[rev-vdW-DF2] BN (Fmm2), sheet, 4 layers: computed VBM–CBM gap = 3.7 eV [experiment: BN (hexagonal, trilayer, P63/mmc): band gap 6.2 eV (few layers, doped, 3 layers, 4.7 K, scanning tunnelling spectroscopy)]
[PET-OMat-S (machine-learned potential)] MoRuSi (F-43m), (1 1 0) surface, 6.1 Å film: surface energy per unit area = 2.3 J/m2
[PBE+D3] CdI2-type MgBr2 (P-3m1), sheet, 1 layer: cleaving energy = 0.3 J/m2
[WC] zincblende indium antimonide (F-43m), (1 1 0) surface, 9.2 Å film: valence band maximum below the vacuum level = 4.5 eV [experiment: ionisation energy 4.77 eV (single crystal, (110) face, photoelectric threshold)]
[HSE] titanium trisulfide (TiS3), neutral titanium vacancy (V_{Ti}) in a sheet, 32-atom cell (remark: doubtful): valence band maximum below the vacuum level = 5.4 eV
[GGA-PBEsol] NbMo (Cmmm), (1 0 0) surface, 12.9 Å film: E_vac − EF = 3.8 eV
[HSE06@PBE] In6TeSSe4 (Cm), sheet, 1 layer: electron affinity = 3.9 eV
[GGA-PBEsol] orthorhombic yttrium manganite (Pnma), (1 0 0) surface, 5.6 Å film: valence band maximum below the vacuum level = 5.0 eV
[PET-MAD-S 1.6 (machine-learned potential)] HfZr2CN2 (Immm): wavenumber of the lowest-lying optical phonon at the Brillouin zone centre (negative if imaginary) = 134.6 cm^-1
[r2SCAN+rVV10] chromium silicon telluride (CrSiTe3) (R-3), isolated sheet, 3 layers: electron affinity = 4.5 eV
[PBE+D3(BJ)] MoSeTe (R3m), sheet, 5 layers (remark: doubtful): E_vac − EF = 3.4 eV
[SevenNet-l3i5+D3(BJ) (machine-learned potential)] In3Ga4P5As2 (Cm), substitutional sulfur impurity at the arsenic site (S_{As}) (next to 3 Ga and 1 In), 1 in 4: substitutional energy = -0.6 eV
[SevenNet-l3i5 (machine-learned potential)] ordered Ge0.5SiSn0.5C (Imm2): V/N = 15 Å³ per atom
[GGA-PBE] Na2CuInP2 (P-4m2), (0 0 1) surface, 21.3 Å film: surface energy per unit area = 0.2 J/m2
[r2SCAN+D4] ordered In0.5Ga0.5N (P3m1), (11-20) surface, 10.1 Å film: valence band maximum below the vacuum level = 5.5 eV
[HSE06@PBE] BiSbS3 (R3m): computed VBM–CBM gap = 0.8 eV